Simulation summary

Crystal & Space group & System & Theory & Calculated band gap [eV] & experiment \\
\hline
Na2InYIBr5 & P1 & on the lattice of Na2InSbIBr5 & r2SCANh & 3.99 & - \\
HfTi3O8 & P2/m & - & GAM & 1.84 & - \\
Mg2Cd2ZnTe5 & No. 160 & - & HSE06 & 1.98 & - \\
CaYC4 & Cmmm & - & PBEsol+SOC & 0.00 & - \\
Mo2ReS5Te & Cm & - & LAK & 0.00 & - \\
beta-aluminum titanate & No. 63 & (100) biaxial strain, ε∥ = +1.5%, ε⊥ = 0 & vdW-DF-cx & 3.11 & - \\
ordered Mg0.25Zn0.75S & No. 38 & - & r2SCAN+D3(BJ) & 2.86 & Mg0.25Zn0.75S (alloy, P63mc): band gap = 3.95 eV (film, 300 K, optical transmission) \\
Sc2InAl2N5 & No. 166 & -1.2% isotropic strain within the (0001) plane & HSE06 & 1.91 & - \\
Ti3InB4 & No. 47 & in the unit cell of Sc3InB4 & HSE06 & 0.00 & - \\
ScGaAl2N4 & No. 156 & [0001] axis strained uniaxially by -1% & r2SCAN+D3(BJ)-ATM & 3.39 & - \\
Mg5SSeTe3 & R3m & - & r2SCAN & 2.30 & - \\
SiTe2F5 & No. 12 & - & r2SCAN+D3(BJ) & 0.00 & - \\